Simulation summary

Y₂Pt₃ in C2/m, #12; r2SCAN meta-GGA; unscreened Drude ħω_p: 3.70 eV; lowest bare plasma energy over all polarisations: 3.25 eV; lowest bulk plasmon energy: 12.43 eV; solar energy absorption of an opaque layer: 44 %; T_vis of a 10 nm film: 26 %; energy width ΔE of the hyperbolic window: 0.00 eV
SrScNpO₆ in P3̄1c, #163; r2SCAN meta-GGA; EFG tensor eigenvalue Vzz for Sr: -0.72 ×10²¹ V/m²; Sr-site field-gradient asymmetry parameter: 0.00; magnitude of CQ(Sr): 5.32 MHz; maximum strontium nuclear quadrupole resonance (NQR) frequency: 0.887 MHz; EFG tensor eigenvalue Vzz for Sc: 1.96 ×10²¹ V/m²; Sc-site field-gradient asymmetry parameter: 0.00
RbPmTe₂ in R3̄m, #166; r²SCAN+rVV10; mean atoms-in-molecules (AIM) basin volume for Rb: 29.8 Å^3; mean atoms-in-molecules (AIM) basin volume for Pm: 20.9 Å^3; mean atoms-in-molecules (AIM) basin volume for Te: 51.4 Å^3
LiEu2(CN2)I3 in Fd-3m; r2SCAN meta-GGA; volume: 24.4 Å^3/atom [measured: volume = 24.11 Å³/atom (293 K, diffraction)]
LaYCo₂Si₂ in P4mm, #99; r2SCAN meta-GGA (remark: With all its spins parallel, the crystal lies 1.5 meV per spin above this order in r2SCAN, which is far less than in the model. So its spins don't follow the model, and none of these values can be relied on); avg. spin mag. moment per Co (own + induced): 0.55 μ_B
CaLa₂FeO₆ in P1̄, #2; r²SCAN+U; bulk modulus K: 140 GPa
Ta₂CSe₂ in R3̄m, #166; r²SCAN+rVV10; average interband ε₂ between 800 and 2500 nm: 26
Cu₄GaTe₅ in R3m, #160; r²SCAN+rVV10; mean atoms-in-molecules (AIM) basin volume for Cu: 16.3 Å^3; mean atoms-in-molecules (AIM) basin volume for Ga: 18.7 Å^3; mean atoms-in-molecules (AIM) basin volume for Te: 34.1 Å^3
C9H9BrO in P21/c; r²SCAN+rVV10; mean atoms-in-molecules (AIM) basin volume for C: 9.9 Å^3; mean atoms-in-molecules (AIM) basin volume for H: 6.0 Å^3; mean atoms-in-molecules (AIM) basin volume for O: 16.8 Å^3; mean atoms-in-molecules (AIM) basin volume for Br: 36.8 Å^3
CuHF3 in P21/c; r²SCAN+U; largest spin magnetic moment in an atom-centered sphere: 0.80 μ_B; min E(other magnetic orders) − min E(altermagnetic orders): -0.5 meV per magnetic atom
NiPt₃ in C2/m, #12; r2SCAN meta-GGA; bulk modulus K: 244 GPa
Nb₄SnB₃ in P6₃/mmc, #194; r2SCAN meta-GGA; EFG tensor eigenvalue Vzz for Sn: -26.3 ×10²¹ V/m²; Sn-site field-gradient asymmetry parameter: 0.00